First-principles data

Formula & Symmetry & System & Functional & Remark & Result & experiment \\
\hline
La2ScAlO6 & P4/mmm & at 4.5 GPa & PBEsol & - & electron band mass 0.54 m₀ & - \\
WMoTe4 & P-6m2 & at 3 GPa & rev-vdW-DF2 & - & volume strain εV -6.164 % & - \\
RhAuBi4 & I422 & - & LDA & - & density of states N(E) averaged over approximately EF ± 0.2 eV 0.533 states/eV per atom & - \\
Cs2PtI6 & Fm-3m & biaxial ε∥ = +0.8%, (111) plane & r²SCAN & doubtful & hole effective mass (harmonic mean over directions) 0.945 m₀ & - \\
ordered In0.5Al1.5BN3 & Cm & - & rev-vdW-DF2 & - & density 3.546 g cm⁻³; average nearest-neighbor distance ⟨dNN⟩ 1.669 angstrom; length of lattice vector a 14.53 angstrom; b-axis lattice constant 2.803 angstrom; c-axis lattice parameter 7.987 angstrom; ∠(a, c) of the conventional cell 119.8 ° & - \\
Re3B & Cmcm & at 3 GPa & r²SCAN & - & cell volume per atom 12.2 Å3/atom & Re3B (Cmcm) at ambient pressure: volume = 12.21 Å³/atom (diffraction) \\
CsScMo2O8 & P-3m1 & uniaxially strained by +0.5% along [1-100] & HSEsol & - & calculated band gap 5.07 eV & - \\
LuInGa2O6 & Cm & - & PBE & doubtful: it includes the strain energy of another functional's geometry & enthalpy of formation -2.04 eV atom⁻¹ & - \\
Ga2AlP3 & I-4m2 & biaxial ε∥ = -1%, (110) plane & PBE & - & calculated direct gap Eg,dir 1.709 eV & - \\
zinc-blende InP & F-43m & -2% uniaxial strain along [111] & WC & - & calculated direct gap Eg,dir 0.470 eV & unstrained InP (zincblende, F-43m): band gap = 1.34 eV (300 K, direct) \\
Fe2CoNi & P4/mmm & uniaxially strained by +0.5% along [001] & PBE & - & density of states N(E) averaged over approximately EF ± 0.2 eV 1.141 states/eV per atom; average electron speed at the Fermi level 2.393 10⁵ m/s; degree of spin polarisation around EF -75.01 %; highest spin moment of any atom 2.659 μ_B & - \\
Cu6MnO8 & R-3m & - & PBEsol & - & total magnetic moment per atom 0.19 Bohr magnetons per atom & - \\
2H-GaSb & - & - & LDA & - & Voigt–Reuss–Hill shear modulus 33.58 GPa; modulus of elasticity (Hill average) 83.78 GPa; elastic modulus C11 105.4 GPa; elastic modulus C12 35.80 GPa; elastic modulus C13 23.50 GPa; elastic modulus C33 121.2 GPa & GaSb (cubic, F-43m): Young's modulus = 76 GPa (298 K); GaSb (phase not stated): shear modulus = 34.2 GPa (isotropic average) \\
ordered PtNiGe0.5Si1.5 & Pm & biaxial ε∥ = +2%, (100) plane & MACE-MPA-0 (machine-learned potential) & - & energy difference ΔE with respect to the unstrained lattice 6.797 meV atom⁻¹; half-trace of the in-plane stress tensor (compression negative) 3.746 GPa & - \\
ordered GaAs0.25Sb0.75 & Amm2 & uniaxially strained by -0.5% along [010] & PBE & - & cell volume per atom 28.3 Å3/atom & - \\
CaFe2Sb3O8 & Ama2 & - & PBE+U & - & cell volume per atom 16.3 Å3/atom & - \\
Al5P4Bi & I-4 & - & PBEsol & - & hole effective mass (harmonic mean over directions) 0.316 m₀; Voigt–Reuss–Hill shear modulus 40.15 GPa; modulus of elasticity (Hill average) 102.3 GPa; elastic modulus C11 120.6 GPa; elastic modulus C12 48.63 GPa & - \\
Ag5CuSn6 & P-3m1 & - & r²SCAN & - & density of states N(E) averaged over approximately EF ± 0.4 eV 0.343 states/eV per atom & - \\
LaYGa2O6 & P4/mmm & - & revPBE & doubtful: it includes the strain energy of another functional's geometry & enthalpy of formation -2.38 eV atom⁻¹ & - \\
ZrS & P63/mmc & at the lattice parameters of TiS & PBEsol & - & density of states N(E) averaged over approximately EF ± 0.2 eV 0.394 states/eV per atom; average electron speed at the Fermi level 4.587 10⁵ m/s & - \\
MgZrCSe & P3m1 & - & PET-OMAD-S+D3(BJ) (machine-learned potential) & - & enthalpy of formation -0.05 eV atom⁻¹ & - \\
B2PN & - & 2D sheet, +1.5% in-plane biaxial strain & AM05 & - & energy difference ΔE with respect to the unstrained lattice 11.59 meV atom⁻¹; mean in-plane 2D stress (positive = tensile) 3.329 N/m & - \\
WSe3 & P6/mmm & - & PET-MAD-S 1.6 (machine-learned potential) & - & cell volume per atom 31.3 Å3/atom & - \\
Cs4HFBr2 & Cmmm & - & PBE & - & cell volume per atom 38.2 Å3/atom & - \\